Computed values

orthorhombic OsGaAl [Fdd2], (010) face by r2SCAN meta-GGA => workfunction 4.7 eV
tetragonal dizirconium trioxide [P-4m2] by G0W0 from r2SCAN => Fermi-level band narrowing in r2SCAN-based single-shot GW -7 %, occupied band width W_occ (G0W0 starting from r²SCAN) 3.12 eV, quasiparticle residue Z_F at the Fermi surface in G₀W₀ starting from r2SCAN 0.67
KVCl6 [I-4], (112) surface by r2SCAN+rVV10 (remark: may be polar) => γ_surf 0.3 J/m²
arsenolite (arsenious oxide) [Fd-3m] by HSE06+D3 => V/N 16 Å^3/atom [experimental value: volume = 16.98 Å³/atom (diffraction)]
orthorhombic VTcN4H4 [Pmma] by r2SCAN+rVV10 => total magnetic moment per atom 0.0 μ_B/atom
Mg4Ti2O3N3 [P-3m1] by r2SCAN meta-GGA => V/N 9 Å^3/atom
tetragonal lead nickel vanadate [I41cd], (100) face by r2SCAN+U => γ_surf 0.8 J/m²
Zn3CoS4 [P-43m] by r2SCAN meta-GGA => V/N 19 Å^3/atom
KNaAl2Bi2Sb6 [Pmn21] by r2SCAN+rVV10 => V/N 32 Å^3/atom
triclinic Cs8TlPb6BiO12 [P1] by HSE06 hybrid DFT => total magnetic moment per atom 0.0 μ_B/atom
orthorhombic BiCuSe2 [Pnma] by HSE06+D3 => V/N 24 Å^3/atom
cubic TiTc2Ga [Fm-3m] by DFT (PBEsol) => density 9.21 g cm⁻³, decomposition energy ΔE_d (compound minus competing phases) 173 meV per atom, electronic density of states at the Fermi level N(E_F) 1.10 per eV per atom
tetragonal Ca4LaIr [I4/m], wavelength: 633, thickness: 10 by DFT (PBEsol) => smallest principal value of ħω_p 2.48 eV, median-to-maximum ratio of the plasma frequencies along the three principal axes 0.85, reflectance (633 nm) 61 %, LSPR quality factor −ε′/ε″ (λ = 633 nm) 0.40, L* value 80, a* value 1
Ag2SiTe3 [Cc] by r2SCAN+rVV10 => ΔE_f -0.1 eV/atom
tetragonal MoBO4 [I41/amd] by r2SCAN+U => shear modulus 134 GPa, elastic modulus (E) 343 GPa
cubic K6ThB48 [Pm-3m] by r2SCAN meta-GGA => total magnetic moment per atom 0.0 μ_B/atom
orthorhombic TiVO4 [Cmmm] by r2SCAN meta-GGA => ΔE_f -2.9 eV/atom
alpha-germanium(II) telluride [R3m], temperature: 300, bands: hse06, carriers: electrons, doping: 19 by AMSET without the carriers' screening of phonons (r2SCAN's bands fitted to HSE06's, with spin-orbit coupling) => Fröhlich scattering fraction for electrons in the impurity-free crystal at 300 K 65 %, polar optical phonon scattering rate of electrons in the pure crystal at 300 K 12.1 per ps, electrical conductivity σ calculated with AMSET for 10¹⁹ cm⁻³ electron doping at 300 K 737 S/cm, n-type Seebeck coefficient S (10¹⁹ cm⁻³, 300 K, AMSET) -199 μV K⁻¹
hexagonal BeHfSe2 [P63mc] by r2SCAN+rVV10 => total magnetic moment per atom 0.0 μ_B/atom
rhombohedral chromium(III) hydride [R-3c] by HSE06 hybrid DFT => computed band gap E_g 2.9 eV
orthorhombic PbZnO2 [Pbca] by HSE06 hybrid DFT => ΔE_f -1.2 eV/atom
hexagonal germanium(II) iodide [P63/mmc] by r2SCAN+D4 => total magnetic moment per atom 0.0 μ_B/atom
tetragonal Sr4Sb2Se [I-42d] by G0W0 with spin-orbit coupling => computed band gap E_g 2.0 eV
LiZrNiIn [F-43m], temperature: 600, bands: hse06, carriers: holes, doping: 19 by strained cells' levels (r2SCAN, without spin-orbit coupling) => valence-band deformation potential 1.6 eV